formula & symmetry & system & method & remark & result & measured \\
\hline
FeSi$_{2}$(001) & P4/mmm & d$_{slab}$ = 10.2 Å & LDA & - & work function 5.6 eV & FeSi2 (Cmce): work function = 4.7 eV (film, ultraviolet photoelectron spectroscopy) \\
GaP & P42/mnm & (100) surface, 13.3 Å film & HSE12s & - & calculated smallest direct gap 2.247 eV & bulk GaP (phase not stated): smallest direct gap = 2.84 eV (77 K, approximate, direct absorption edge, electroabsorption) \\
TiNi$_{6}$Zn & P4/mmm & neutral vacancy on the zinc sublattice (V$_{\mathrm{Zn}}$), 32-atom host supercell, chemical potentials taken from the elemental phases & r2SCAN & - & formation energy 2.4 eV & - \\
MnIr$_{3}$(11$\bar{2}$0) & P$\bar{6}$m2 & d$_{slab}$ = 5.4 Å & PBEsol & doubtful & net magnetic moment 0.1 μB per atom & - \\
Y$_{4}$SnC$_{2}$Bi(11$\bar{2}$0) & P$\bar{6}$m2 & d$_{slab}$ = 3.6 Å & HSE06 & doubtful & electron affinity 2.2 eV & - \\
La2Rh4AlGe3 & P-4m2 & neutral Rh-on-Ge antisite (5-fold site), 30-atom cell & r2SCAN & - & mean outward shift of the defect site's first shell of neighbours 0.056 Å; largest shift of a host atom 0.387 Å & - \\
K$_{2}$NaBi & P6$_{3}$/mmc & neutral vacancy on the sodium sublattice (V$_{\mathrm{Na}}$), 32-atom host supercell & r2SCAN & - & net spin moment of the cell 1 μB; largest spin moment on one atom 0.203 μB & - \\
β-NiB$_{4}$O$_{7}$ & - & - & r2SCAN & - & calculated widest gap near the Fermi level 2.566 eV; calculated gap between filled and empty levels 2.239 eV & - \\